wurtzite InSb by PBE+D3(BJ) → mean atomic volume 34.8 Å3/atom [experiment: InSb (F-43m): volume 34.12 Å³/atom (diffraction)]
SrCaTi2O6 (space group I4mm) by PBEsol → mean atomic volume 11.8 Å3/atom
Li2MgMn3O8 (space group R-3m) by SevenNet-l3i5 (machine-learned potential) → mean atomic volume 10.4 Å3/atom
Ge9Sn (space group R3m) by GFN1-xTB (tight binding) → mean atomic volume 25.1 Å3/atom
intermetallic TaW3Mo2 (space group Cm, monoclinic), -1% uniaxial strain along [010] by r2SCAN → mean atomic volume 16.1 Å3/atom
CdZnSSe (space group P3m1, trigonal), -0.75% biaxial strain in the (0001) plane by Stillinger-Weber (force field) → mean atomic volume 23.4 Å3/atom
tungsten molybdenum silicide WMoSi4 (space group C2/m, monoclinic), +2% biaxial strain in the (001) plane by PET-OMAD-S (machine-learned potential) → mean atomic volume 13.7 Å3/atom
Mo (space group Im-3m, cubic) by PBE → mean atomic volume 15.8 Å3/atom [experiment: volume 15.57 Å³/atom (diffraction)]
Ag4SeTe (space group Pc), at 1.5 GPa by PBEsol → mean atomic volume 20.2 Å3/atom
PbSiGe2 (space group P-4m2), +0.5% uniaxial strain along [110] by AM05 → mean atomic volume 26.3 Å3/atom
PSeS (space group C2/m, monoclinic) by PBE+D3(BJ) → mean atomic volume 20.7 Å3/atom
indium gallium aluminum selenide InGaAl2Se6 (space group P-3m1, trigonal), +3% biaxial strain in the (10-10) plane by PBE+D3(BJ) → mean atomic volume 24.3 Å3/atom
GeSiO4 (space group I41md, tetragonal) by PBEsol → mean atomic volume 8.6 Å3/atom
MgCaO2 (space group Pmn21) by MACE-MPA-0 (machine-learned potential) → mean atomic volume 14.0 Å3/atom
lead zirconium oxide Pb3Zr2O7 (space group I4/mmm, tetragonal) by PBE → mean atomic volume 15.5 Å3/atom
intermetallic Fe5Co (space group P-3m1, trigonal) by MACE-MPA-0 (machine-learned potential) → mean atomic volume 11.8 Å3/atom
RbWN2F (space group P4/mmm) by r2SCAN → mean atomic volume 13.7 Å3/atom
RbCl (space group Pm-3m), +3.6% uniaxial strain along [110] by SevenNet-l3i5 (machine-learned potential) → mean atomic volume 32.5 Å3/atom [experiment: unstrained RbCl (Fm-3m): volume 35.63 Å³/atom (diffraction)]
intermetallic Sc3Al (space group P63/mmc, hexagonal) by PBE → mean atomic volume 21.7 Å3/atom
InCuO (space group C2/c) by r2SCAN → mean atomic volume 18.1 Å3/atom
indium gallium aluminum phosphide InGa2Al2P5 (space group R3m, rhombohedral) by PBE → mean atomic volume 22.0 Å3/atom
L21 VFe2Sn by PET-OMat-S (machine-learned potential) (remark: not the ground state) → mean atomic volume 13.4 Å3/atom [experiment: volume 13.23 Å³/atom (diffraction)]
CoZn (space group P-6m2), +0.75% biaxial strain in the (0001) plane by PBE → mean atomic volume 12.4 Å3/atom
Ga2AlAs2P (space group I-4m2, tetragonal) by PBE → mean atomic volume 22.7 Å3/atom